1. B2 RuAl (Pm-3m): PBEsol single-crystal elastic constant C44 138.7 GPa, ν (Hill average) 0.275, polycrystalline longitudinal elastic wave velocity v_l 6.797 km s⁻¹, transverse wave speed c_T in a polycrystalline solid 3.790 km s⁻¹, Debye characteristic temperature from elastic data 530.6 K [experimental value: Poisson's ratio = 0.28 (polycrystal, experimental column of Table 8)]
2. Bi2 Sn1 Zn1 (R3m): PET-MAD-S 1.6 (machine-learned potential) single-crystal elastic constant C44 13.62 GPa, ν (Hill average) 0.298, polycrystalline longitudinal elastic wave velocity v_l 2.863 km s⁻¹, transverse wave speed c_T in a polycrystalline solid 1.535 km s⁻¹, Debye characteristic temperature from elastic data 156.6 K
3. Cr1 P2 V1 (P-3m1): PET-OMat-S (machine-learned potential) single-crystal elastic constant C44 221.0 GPa, ν (Hill average) 0.206, polycrystalline longitudinal elastic wave velocity v_l 8.061 km s⁻¹, transverse wave speed c_T in a polycrystalline solid 4.905 km s⁻¹, Debye characteristic temperature from elastic data 690.4 K
4. Ca1 Fe1 O2 (P4/mmm), constrained to the CaCuO2 lattice: CHGNet 0.3.0 (machine-learned potential) single-crystal elastic constant C44 20.48 GPa, ν (Hill average) 0.358, polycrystalline longitudinal elastic wave velocity v_l 6.664 km s⁻¹, transverse wave speed c_T in a polycrystalline solid 3.137 km s⁻¹, Debye characteristic temperature from elastic data 459.0 K
5. Ga3 In2 P5 (R3m): GFN1-xTB (tight binding) single-crystal elastic constant C44 28.97 GPa, ν (Hill average) 0.297, empirical Vickers hardness estimate 4.998 GPa, polycrystalline longitudinal elastic wave velocity v_l 5.255 km s⁻¹, transverse wave speed c_T in a polycrystalline solid 2.821 km s⁻¹, Debye characteristic temperature from elastic data 326.5 K
6. Al3 Cu1 Fe1 Ni3 (P4mm): PET-OMat-S (machine-learned potential) single-crystal elastic constant C44 118.5 GPa, ν (Hill average) 0.318
7. S1 Se1 Te2 Zn4 (R3m): PET-OMAD-S (machine-learned potential) single-crystal elastic constant C44 23.10 GPa, ν (Hill average) 0.294, polycrystalline longitudinal elastic wave velocity v_l 4.130 km s⁻¹, transverse wave speed c_T in a polycrystalline solid 2.229 km s⁻¹, Debye characteristic temperature from elastic data 255.8 K
8. Al1 As3 Ga1 In1 (P3m1): GFN1-xTB (tight binding) single-crystal elastic constant C44 14.96 GPa
9. Ba2 Hf7 S16 (R-3): SevenNet-l3i5+D3(BJ) (machine-learned potential) single-crystal elastic constant C44 33.01 GPa, ν (Hill average) 0.322, polycrystalline longitudinal elastic wave velocity v_l 4.503 km s⁻¹, transverse wave speed c_T in a polycrystalline solid 2.305 km s⁻¹, Debye characteristic temperature from elastic data 273.6 K
10. Li2 O6 P1 Ta1 (R3): SevenNet-0 (machine-learned potential) single-crystal elastic constant C44 127.7 GPa, ν (Hill average) 0.237, polycrystalline longitudinal elastic wave velocity v_l 7.385 km s⁻¹, transverse wave speed c_T in a polycrystalline solid 4.333 km s⁻¹, Debye characteristic temperature from elastic data 685.5 K
11. Li2NbPO6 (R3): SevenNet-l3i5 (machine-learned potential) single-crystal elastic constant C44 16.51 GPa, ν (Hill average) 0.304, polycrystalline longitudinal elastic wave velocity v_l 5.889 km s⁻¹, transverse wave speed c_T in a polycrystalline solid 3.128 km s⁻¹, Debye characteristic temperature from elastic data 483.1 K
12. Fe1 Ir3 (Pm-3m): revPBE (remark: not the ground state) single-crystal elastic constant C44 192.2 GPa, max. atomic spin moment m_s 2.908 μ_B, ν (Hill average) 0.261, polycrystalline longitudinal elastic wave velocity v_l 5.097 km s⁻¹, transverse wave speed c_T in a polycrystalline solid 2.900 km s⁻¹, Debye characteristic temperature from elastic data 396.7 K
13. Ge3Sn (P-4m2): GFN1-xTB (tight binding) single-crystal elastic constant C44 32.68 GPa, ν (Hill average) 0.325, empirical Vickers hardness estimate 4.126 GPa, polycrystalline longitudinal elastic wave velocity v_l 4.435 km s⁻¹, transverse wave speed c_T in a polycrystalline solid 2.258 km s⁻¹, Debye characteristic temperature from elastic data 254.1 K
14. Ga1 O3 Y1 (P63cm), constrained to the ScGaO3 lattice: PBEsol single-crystal elastic constant C44 106.4 GPa, ν (Hill average) 0.361, polycrystalline longitudinal elastic wave velocity v_l 7.691 km s⁻¹, transverse wave speed c_T in a polycrystalline solid 3.587 km s⁻¹, Debye characteristic temperature from elastic data 543.7 K
15. Cd4 S3 Te5 Zn4 (P3m1): Stillinger-Weber (force field) single-crystal elastic constant C44 23.19 GPa, ν (Hill average) 0.320, polycrystalline longitudinal elastic wave velocity v_l 4.101 km s⁻¹, transverse wave speed c_T in a polycrystalline solid 2.110 km s⁻¹, Debye characteristic temperature from elastic data 233.7 K
16. Ni1 Pd1 Si1 (P63/mmc): PET-OMat-S (machine-learned potential) single-crystal elastic constant C44 69.39 GPa
17. niobium monoarsenide (NbAs) (I41md), constrained to the NbP lattice: PBEsol single-crystal elastic constant C44 100.7 GPa, ν (Hill average) 0.314, polycrystalline longitudinal elastic wave velocity v_l 6.804 km s⁻¹, transverse wave speed c_T in a polycrystalline solid 3.545 km s⁻¹, Debye characteristic temperature from elastic data 473.1 K [experimental value: unstrained NbAs (Weyl semimetal phase, I41md): Debye temperature = 450 K (single crystal, calorimetric, thermal relaxation calorimetry)]
18. Sc6GaTe2 (P-62m): SevenNet-l3i5 (machine-learned potential) single-crystal elastic constant C44 30.80 GPa, ν (Hill average) 0.350, polycrystalline longitudinal elastic wave velocity v_l 4.662 km s⁻¹, transverse wave speed c_T in a polycrystalline solid 2.240 km s⁻¹, Debye characteristic temperature from elastic data 264.4 K
19. platinum (Pt) (Fm-3m): r2SCAN single-crystal elastic constant C44 62.33 GPa [experimental value: C44 = 76.5 GPa (single crystal, 300 K)]
20. elemental chromium (Cr) (Im-3m): r2SCAN (remark: doubtful) single-crystal elastic constant C44 98.59 GPa, ν (Hill average) 0.301, polycrystalline longitudinal elastic wave velocity v_l 7.726 km s⁻¹, transverse wave speed c_T in a polycrystalline solid 4.121 km s⁻¹, Debye characteristic temperature from elastic data 612.5 K [experimental value: C44 = 100 GPa (bcc, single crystal, 300 K, adiabatic), Poisson's ratio = 0.21 (polycrystal, 295 K), longitudinal speed of sound = 6608 m/s (293 K), transverse speed of sound = 4005 m/s (293 K), Debye temperature = 630 K (low-temperature value)]
21. ScGaN2 (P3m1): SevenNet-0 (machine-learned potential) single-crystal elastic constant C44 47.75 GPa
22. MgZn2O3 (P63mc), on the lattice of CdZn2O3: MACE-MPA-0 (machine-learned potential) single-crystal elastic constant C44 36.88 GPa, ν (Hill average) 0.235, polycrystalline longitudinal elastic wave velocity v_l 5.478 km s⁻¹, transverse wave speed c_T in a polycrystalline solid 3.225 km s⁻¹, Debye characteristic temperature from elastic data 443.3 K
23. In2GaAlS6 (R3): MACE-MPA-0 (machine-learned potential) single-crystal elastic constant C44 19.29 GPa
24. Cd3 Mg3 S5 Se1 (P3m1): PET-OMat-S (machine-learned potential) single-crystal elastic constant C44 15.62 GPa, ν (Hill average) 0.346, polycrystalline longitudinal elastic wave velocity v_l 4.606 km s⁻¹, transverse wave speed c_T in a polycrystalline solid 2.233 km s⁻¹, Debye characteristic temperature from elastic data 254.8 K
25. C1 N2 Zr3 (P-3m1): MACE-MPA-0 (machine-learned potential) single-crystal elastic constant C44 174.7 GPa, ν (Hill average) 0.242, polycrystalline longitudinal elastic wave velocity v_l 8.258 km s⁻¹, transverse wave speed c_T in a polycrystalline solid 4.820 km s⁻¹, Debye characteristic temperature from elastic data 686.1 K
26. Be1 Hg2 Te3 (P3m1): MACE-MPA-0 (machine-learned potential) single-crystal elastic constant C44 14.18 GPa, ν (Hill average) 0.333, polycrystalline longitudinal elastic wave velocity v_l 2.973 km s⁻¹, transverse wave speed c_T in a polycrystalline solid 1.488 km s⁻¹, Debye characteristic temperature from elastic data 156.5 K
27. CuPt-ordered InGaSb2: PET-OMat-S (machine-learned potential) single-crystal elastic constant C44 18.36 GPa, ν (Hill average) 0.278, empirical Vickers hardness estimate 3.095 GPa, polycrystalline longitudinal elastic wave velocity v_l 3.537 km s⁻¹, transverse wave speed c_T in a polycrystalline solid 1.960 km s⁻¹, Debye characteristic temperature from elastic data 202.0 K
28. lithium monoarsenide (LiAs) (P4/mmm): PET-MAD-S 1.6 (machine-learned potential) single-crystal elastic constant C44 4.89 GPa, ν (Hill average) 0.379
29. S3 Sn5 Te2 (R-3m): SevenNet-l3i5 (machine-learned potential) single-crystal elastic constant C44 25.52 GPa
30. Al3 Cd2 O8 Sc1 (R-3m): MACE-MPA-0 (machine-learned potential) single-crystal elastic constant C44 54.62 GPa, ν (Hill average) 0.322, polycrystalline longitudinal elastic wave velocity v_l 7.016 km s⁻¹, transverse wave speed c_T in a polycrystalline solid 3.597 km s⁻¹, Debye characteristic temperature from elastic data 533.3 K
31. Co3 Fe1 (Pm-3m): PBEsol single-crystal elastic constant C44 148.7 GPa, max. atomic spin moment m_s 2.484 μ_B, ν (Hill average) 0.308, polycrystalline longitudinal elastic wave velocity v_l 6.202 km s⁻¹, transverse wave speed c_T in a polycrystalline solid 3.269 km s⁻¹, Debye characteristic temperature from elastic data 495.9 K
32. HfTi2N3 (P-3m1): MACE-MPA-0 (machine-learned potential) single-crystal elastic constant C44 165.8 GPa, ν (Hill average) 0.254, polycrystalline longitudinal elastic wave velocity v_l 7.324 km s⁻¹, transverse wave speed c_T in a polycrystalline solid 4.206 km s⁻¹, Debye characteristic temperature from elastic data 638.7 K